Computed values

compound & space group & system & functional & remark & result & experiment \\
\hline
Ge6SiC & P3m1 & -0.75% equibiaxial strain in (0001) & DFT-r2SCAN & - & wavenumber of the lowest-lying optical phonon at the Brillouin zone centre (negative if imaginary) 56.29 cm-1 & - \\
RuWO4 & I4_1md & - & r2SCAN+D3(BJ) & - & E_form -1.8 eV/atom & - \\
AgHf2Ti & P4/mmm & - & HISS & - & computed VBM–CBM gap 0.0 eV & - \\
La2TiO5 & Cmcm & - & DFT-r2SCAN & - & cell volume per atom 16 A^3/atom & La2TiO5 (Pnma): volume = 15.46 Å³/atom (293 K, diffraction) \\
AgAcPH & P4/nmm & shear strain of +2.4% between the [100] and [001] directions & DFT-HSE06 & - & computed Eg (direct) 0.612 eV & - \\
La4CuIn3 & Pmm2 & uniaxial [010] strain of +0.5% & r2SCAN+D3(BJ) & - & average DOS within approximately ±0.2 eV of the Fermi level 0.808 states/eV per atom; strain energy Es 0.087 meV/atom; σ_uniaxial (tensile > 0) 0.191 GPa & - \\
Ag3AuCu2Sn2 & Amm2 & - & SevenNet-0 (machine-learned potential) & - & E_form 0.0 eV/atom & - \\
Ga2TeS & P63mc & +0.8% biaxial strain in the (0001) plane & HSE06+D3 & without LO-TO splitting & maximum zone-center phonon frequency (no LO-TO splitting) 311 cm-1 & - \\
Nb2Pt & P4/nmm & - & DFT-r2SCAN & - & E_form -0.4 eV/atom & - \\
ordered Cd0.2Mg0.6Zn0.2S0.4Te0.6 & Cm & -0.8% equibiaxial strain in (001) & MACE-MPA-0 (machine-learned potential) & - & cell volume per atom 29 A^3/atom & - \\
ordered SnSe0.6Te0.4 & C2/m & - & DFT-PBEsol & - & wavenumber of the lowest-lying optical phonon at the Brillouin zone centre (negative if imaginary) 24.07 cm-1 & - \\
Pt7Pd & Fm-3m & - & GFN1-xTB (tight binding) & - & elastic constant C11 193.3 GPa; elastic constant C12 179.9 GPa; elastic constant C44 -8.60 GPa & - \\